Simulation summary

Within PBEsol, Cs4Ta3NbO12 in Im-3m is found to have a computed minimum direct band gap of 1.676 eV. Within rev-vdW-DF2, skippenite (Bi₂Se₂Te) in R-3m ((11-20) biaxial strain, ε_∥ = +4.5%, ε_⊥ = 0) is found to have a computed minimum direct band gap of 0.617 eV. Experimentally, unstrained Bi2Se2Te (alloy, R-3m) has a band gap of 0.25 eV (ARPES at 10-80 K). Within PBEsol, rubidium mercury indium telluride (RbHg₂InTe₄) in I222 is found to have a computed minimum direct band gap of 1.262 eV. Within TPSSh, SnSc4Te7 in P-3m1 is found to have a computed minimum direct band gap of 1.264 eV. CuAu-ordered InCuS₂ (-0.8% equibiaxial strain in (001)) was studied in HSE06, where its computed minimum direct band gap equals 1.273 eV, its median energy of optical excitations equals 6.491 eV, its elastic strain energy equals 0.895 meV atom⁻¹ and its average in-plane stress (tensile positive) equals -0.692 GPa. Experimentally, unstrained InCuS2 (chalcopyrite, I-42d) has a band gap of 1.55 eV. Within HSE06+D3, C₄H₈N₂O₂Se in P-1 (+1.5% axial strain in the [010] direction) is found to have a computed minimum direct band gap of 3.535 eV, a m_h* (harmonic average over directions) of 4.112 m₀ and a σ (uniaxial, tension positive) of 0.132 GPa. GaVO4 in P1 (on the lattice of GaNbO4) was studied in AM05, where its computed minimum direct band gap equals 1.461 eV. C₁₄H₁₆Cl₂N₂O₆ in P-1 (0.5 GPa) was studied in evGW@r²SCAN, where its computed minimum direct band gap equals 4.720 eV.